Simulation summary

Crystal & Symmetry & Case & Theory & Average volume per atom [Å³/atom] & observed \\
\hline
Cs2SnGeI6 & P4/m & - & GGA-PBE & 46 & - \\
hexagonal YNiAl & P-62m, no. 189 & - & GGA-PBEsol & 18 & - \\
monoclinic Zn$_3$CdS$_2$SeTe & Cm, no. 8 & +1.5% biaxial strain in the (001) plane & r²SCAN & 24 & - \\
trigonal Cd$_2$STe & P3m1, no. 156 & +3% biaxial strain in the (0001) plane & PET-OMat-S (machine-learned potential) & 32 & - \\
ZrTe2 & P-3m1 & +2.25% biaxial strain in the (0001) plane & PBE+D3(BJ) & 29 & - \\
defect chalcopyrite cadmium gallium telluride & - & +1% biaxial strain in the (100) plane & GGA-PBEsol & 32 & unstrained CdGa2Te4 (I-4): volume = 31.32 Å³/atom (diffraction) \\
Ag5Ge2 & R-3m & - & GGA-PBEsol & 18 & - \\
LiAlTe2 & I-42d & - & PET-OMat-S+D3(BJ) (machine-learned potential) & 29 & - \\
tetragonal Ba$_3$In$_2$O$_6$ & I4/mmm, no. 139 & - & r²SCAN & 17 & volume = 17.29 Å³/atom (diffraction) \\
CdTe & P6422 & -2% uniaxial strain along [0001] & GGA-PBE & 33 & unstrained CdTe (F-43m): volume = 34.01 Å³/atom (diffraction) \\
CuMnO2 & P-1 & +1.2% biaxial strain in the (100) plane & vdW-DF-cx & 11 & unstrained CuMnO2 (C2/m): volume = 11.38 Å³/atom (diffraction) \\
trigonal CdPbSTe & P3m1, no. 156 & - & GGA-PBEsol & 33 & - \\